Computed values

Measurements on LaCl (R-3m) find a = 4.103, c = 27.596 Å (ZrBr type, single crystal, X-ray diffraction). At the r2SCAN+D3(BJ) level, rhombohedral LaCl (lanthanum monochloride) (#166) shows a mass per unit volume of 4.439 g cm⁻³, a mean nearest-neighbour distance of 2.910 Å, a lattice parameter along the a axis of 4.039 Å and an average distance from the La site to its 3 nearest neighbors of 2.910 Å.

In experiments on GaS (hexagonal (lamellar), P63/mmc), the density is 3.86 g/cm³. At the PBE+D3(BJ) level, hexagonal GaS (gallium monosulfide) (#186) shows a mass per unit volume of 3.886 g cm⁻³, a mean nearest-neighbour distance of 2.355 Å, a lattice parameter along the a axis of 3.608 Å, a unit-cell edge length c of 30.86 Å and an average distance from the S site to its 3 nearest neighbors of 2.355 Å.

According to PBE, trigonal Au5Hg (#156) has a mass per unit volume of 17.50 g cm⁻³, a mean nearest-neighbour distance of 2.923 Å, a lattice parameter along the a axis of 3.016 Å, a unit-cell edge length c of 28.55 Å and an average distance from the Au site to its 12 nearest neighbors of 2.973 Å.

According to PBEsol, monoclinic AgCuLiTe2 (#12) has a mass per unit volume of 5.659 g cm⁻³, a mean nearest-neighbour distance of 2.700 Å, a lattice parameter along the a axis of 8.294 Å, a unit cell dimension b of 7.058 Å, a unit-cell edge length c of 5.332 Å and a β (conventional cell) of 125.4 degrees.

According to PBEsol, L10 CoPd has a mass per unit volume of 10.77 g cm⁻³, a mean nearest-neighbour distance of 2.618 Å, a lattice parameter along the a axis of 2.631 Å, a unit-cell edge length c of 3.683 Å and an average distance from the Pd site to its 12 nearest neighbors of 2.622 Å.

According to PBEsol, orthorhombic ordered In0.75Ga0.25P0.75As0.25 (#25) has a mass per unit volume of 4.910 g cm⁻³, a mean nearest-neighbour distance of 2.473 Å, a lattice parameter along the a axis of 4.105 Å, a unit cell dimension b of 8.237 Å, a unit-cell edge length c of 5.822 Å and an average distance from the As site to its 4 nearest neighbors of 2.600 Å.

When HfO4Si (zircon type (hafnon), I41/amd) is measured, the density is 6.97 g/cm³ (synthetic). At the PBEsol level, orthorhombic HfO4Si (#65) shows a mass per unit volume of 7.414 g cm⁻³, a mean nearest-neighbour distance of 1.848 Å, a lattice parameter along the a axis of 6.329 Å, a unit cell dimension b of 6.501 Å, a unit-cell edge length c of 2.945 Å and an average distance from the Si site to its 6 nearest neighbors of 1.841 Å.

Experiment gives CuAlS2 (chalcopyrite, I-42d) a density of 3.47 g/cm³. According to PBE, orthorhombic CuAlS2 (copper aluminium disulphide) (#31) has a mass per unit volume of 3.384 g cm⁻³, a mean nearest-neighbour distance of 2.239 Å, a lattice parameter along the a axis of 3.802 Å, a unit cell dimension b of 7.500 Å, a unit-cell edge length c of 5.322 Å and an average distance from the Al site to its 4 nearest neighbors of 2.307 Å.

In the lab, CdS (P63mc) shows a density of 4.82 g/cm³ (hexagonal, 298 K) and a = 4.135, c = 6.749 Å (wurtzite, from (10-10) surface unit mesh, LEED intensity analysis). According to r²SCAN, hexagonal cadmium monosulfide (starting from the wurtzite structure) has a mass per unit volume of 4.709 g cm⁻³, a mean nearest-neighbour distance of 2.547 Å, a lattice parameter along the a axis of 4.168 Å, a unit-cell edge length c of 6.774 Å and a minimum nearest-neighbour distance for Cd of 2.547 Å.

In the lab, CoF2 (P42/mnm) shows a density of 4.46 g/cm³ (tetragonal) and a = 4.695, c = 3.18 Å (diffraction). According to PBE, tetragonal CoF2 (cobaltous fluoride) (#136) (remark: not the ground state) has a mass per unit volume of 4.486 g cm⁻³, a mean nearest-neighbour distance of 2.022 Å, a lattice parameter along the a axis of 4.709 Å, a unit-cell edge length c of 3.236 Å and an average distance from the Co site to its 6 nearest neighbors of 2.061 Å.

At the PBE level, trigonal ordered AlAs0.25Sb0.75 (#156) shows a mass per unit volume of 3.988 g cm⁻³, a mean nearest-neighbour distance of 2.615 Å, a lattice parameter along the a axis of 4.309 Å, a unit-cell edge length c of 14.19 Å and an average distance from the Al site to its 4 nearest neighbors of 2.647 Å.

At the rev-vdW-DF2 level, monoclinic ordered PbS0.5Se0.25Te0.25 (#6) shows a mass per unit volume of 7.703 g cm⁻³, a mean nearest-neighbour distance of 2.945 Å, a lattice parameter along the a axis of 4.387 Å, a unit cell dimension b of 4.356 Å, a unit-cell edge length c of 12.40 Å and a β (conventional cell) of 90.47 degrees.